Calculated properties

We ran r²SCAN on AgAs₂ (space group Pnnm) and found that its density of states within about 0.2 eV of the Fermi energy is 0.236 states/eV per atom.

We ran WC on CoNi₃ (space group R3̄m) (-0.5% uniaxial strain along [0001]) and found that its density of states within about 0.2 eV of the Fermi energy is 1.216 states/eV per atom, its mean carrier speed at the Fermi energy is 2.960 10⁵ m/s, its degree of spin polarisation around EF is -72.83 % and its maximum site-projected spin moment is 1.672 μ_B. In experiments on unstrained CoNi3 (alloy, Fm-3m), the ordered moment is 1.9 μB (for Co, neutron diffuse scattering).

We ran revTPSS on Ag₃Cu₃SbSn (space group Pmm2) (at 16 GPa) and found that its density of states within about 0.2 eV of the Fermi energy is 0.206 states/eV per atom.

When N₅NbTi₂Zr₂ (space group C2/m) (-3% biaxial strain in the (001) plane) is calculated with GGA-PBEsol, the density of states within about 0.2 eV of the Fermi energy is 0.368 states/eV per atom, the strain energy is 35.26 meV/atom and the ⟨σ∥⟩ (tension positive) is -18.40 GPa.

When MoNTi (space group I4₁md) is calculated with GGA-PBEsol, the density of states within about 0.2 eV of the Fermi energy is 0.812 states/eV per atom.

We ran r²SCAN on MnP-type CrP (space group Pnma) (+1.5% biaxial strain in the (001) plane) and found that its density of states within about 0.2 eV of the Fermi energy is 0.737 states/eV per atom, its strain energy is 6.176 meV/atom and its ⟨σ∥⟩ (tension positive) is 5.446 GPa.

When Si₄TaTiZr₂ (space group Pmm2) is calculated with r²SCAN, the density of states within about 0.2 eV of the Fermi energy is 0.500 states/eV per atom.

When hcp cadmium is calculated with DFT-LDA, the density of states within about 0.2 eV of the Fermi energy is 0.295 states/eV per atom and the mean carrier speed at the Fermi energy is 11.66 10⁵ m/s.

We ran GGA-PBEsol on HfO₆Pb₂Ru (space group Fm3̄m) and found that its density of states within about 0.2 eV of the Fermi energy is 0.303 states/eV per atom, its degree of spin polarisation around EF is -76.31 % and its maximum site-projected spin moment is 1.357 μ_B.

We ran r²SCAN on hexagonal close-packed thallium (at 4.5 GPa) and found that its density of states within about 0.2 eV of the Fermi energy is 0.388 states/eV per atom and its mean carrier speed at the Fermi energy is 12.22 10⁵ m/s.

We ran PBE+SOC on B2 AgMg (+3% uniaxial strain along [110], other dimensions held) and found that its density of states within about 0.2 eV of the Fermi energy is 0.281 states/eV per atom, its mean carrier speed at the Fermi energy is 12.66 10⁵ m/s, its strain energy is 6.920 meV/atom and its σ_uniaxial (tensile > 0) is 3.533 GPa.

We ran GGA-PBE on Sn2Si2CGe3 (space group R3m) (-3% biaxial strain in the (0001) plane) and found that its density of states within about 0.2 eV of the Fermi energy is 0.145 states/eV per atom.

When NbMoN2 (space group P3m1) is calculated with DFT-LDA, the density of states within about 0.2 eV of the Fermi energy is 0.336 states/eV per atom.

We ran BLYP on Co₆NiPt (space group P6̄m2) and found that its density of states within about 0.2 eV of the Fermi energy is 0.693 states/eV per atom, its degree of spin polarisation around EF is -52.83 % and its maximum site-projected spin moment is 1.653 μ_B.

When CNTi₂ (space group R3̄m) is calculated with rVV10, the density of states within about 0.2 eV of the Fermi energy is 0.333 states/eV per atom.

When GeSc₂Se₂Te₂ (space group R3m) (+2% biaxial strain in the (0001) plane) is calculated with DFT-LDA, the density of states within about 0.2 eV of the Fermi energy is 0.244 states/eV per atom.

We ran DFT-LDA on inverse Heusler Mn2CoGe (space group F-43m) (+1% uniaxial strain along [001]) and found that its density of states within about 0.2 eV of the Fermi energy is 0.851 states/eV per atom, its mean carrier speed at the Fermi energy is 1.258 10⁵ m/s, its degree of spin polarisation around EF is 92.26 %, its maximum site-projected spin moment is 2.467 μ_B, its strain energy is 0.418 meV/atom and its σ_uniaxial (tensile > 0) is 1.257 GPa.

When AsNiPd (space group P6̄2m) is calculated with GGA-PBE, the density of states within about 0.2 eV of the Fermi energy is 0.681 states/eV per atom.

We ran PBE+D3(BJ) on 1T-platinum diselenide and found that its density of states within about 0.2 eV of the Fermi energy is 0.246 states/eV per atom, its arithmetic mean of the Voigt and Reuss shear moduli is 44.39 GPa, its VRH Young's modulus is 110.5 GPa, its elastic constant C11 is 192.5 GPa, its elastic constant C12 is 62.18 GPa and its elastic constant C13 is 44.26 GPa.

We ran vdW-DF-cx on WMoCo2Al4 (space group Pmm2) (+0.5% biaxial strain in the (001) plane) (remark: not the ground state) and found that its density of states within about 0.2 eV of the Fermi energy is 0.847 states/eV per atom, its degree of spin polarisation around EF is 4.76 % and its maximum site-projected spin moment is 0.631 μ_B.

When O₄RuTa (space group Cmmm) is calculated with GGA-PBEsol, the density of states within about 0.2 eV of the Fermi energy is 0.655 states/eV per atom.

When L12 FePt₃ (space group Pm3̄m) is calculated with GGA-PBEsol (remark: not the ground state), the density of states within about 0.2 eV of the Fermi energy is 1.173 states/eV per atom, the degree of spin polarisation around EF is -37.38 %, the arithmetic mean of the Voigt and Reuss shear moduli is 92.92 GPa, the VRH Young's modulus is 248.7 GPa, the elastic constant C12 is 211.7 GPa and the elastic constant C44 is 115.6 GPa.

We ran GGA-PBE on C₂HfZr (space group R3̄m) (+2% biaxial strain in the (0001) plane, other dimensions held) and found that its density of states within about 0.2 eV of the Fermi energy is 0.145 states/eV per atom, its strain energy is 17.62 meV/atom and its ⟨σ∥⟩ (tension positive) is 10.76 GPa.

We ran GGA-PBEsol on Mo₂Ru (space group Fm3̄m) (at 3 GPa) and found that its density of states within about 0.2 eV of the Fermi energy is 1.060 states/eV per atom and its mean carrier speed at the Fermi energy is 4.513 10⁵ m/s.

We ran GGA-PBEsol on Ga₂IrLi (space group Fm3̄m) and found that its density of states within about 0.2 eV of the Fermi energy is 0.385 states/eV per atom and its mean carrier speed at the Fermi energy is 8.174 10⁵ m/s.

We ran r²SCAN on InPb4Te5 (space group I4/mmm) (-3% uniaxial strain along [100], other dimensions held) (remark: doubtful: the k-mesh, or the interpolation on it, may be too coarse) and found that its density of states within about 0.2 eV of the Fermi energy is 0.132 states/eV per atom.

We ran revPBE on hafnium nitride (space group P6₃/mmc) and found that its density of states within about 0.2 eV of the Fermi energy is 0.371 states/eV per atom.

We ran revTPSS on BaSe₃V (space group P6₃/mmc) (no spin) and found that its density of states within about 0.2 eV of the Fermi energy is 0.955 states/eV per atom.

We ran GGA-PBEsol on fcc indium and found that its density of states within about 0.2 eV of the Fermi energy is 0.451 states/eV per atom, its mean carrier speed at the Fermi energy is 14.64 10⁵ m/s, its elastic constant C11 is 43.92 GPa, its elastic constant C12 is 44.72 GPa and its elastic constant C44 is 10.14 GPa.

We ran DFT-LDA on Ag₂BaGa (space group R3̄m) (+1.5% biaxial strain in the (0001) plane, other dimensions held) and found that its density of states within about 0.2 eV of the Fermi energy is 0.559 states/eV per atom.

We ran GGA-PBEsol on CoCu (space group P6̄m2) (-0.8% uniaxial strain along [11-20]) and found that its density of states within about 0.2 eV of the Fermi energy is 1.029 states/eV per atom, its mean carrier speed at the Fermi energy is 3.147 10⁵ m/s, its degree of spin polarisation around EF is -67.84 %, its maximum site-projected spin moment is 1.689 μ_B and its strain energy is 0.688 meV/atom.

When RuSiZr (space group P6̄2m) (-3% biaxial strain in the (0001) plane) is calculated with r²SCAN, the density of states within about 0.2 eV of the Fermi energy is 0.446 states/eV per atom.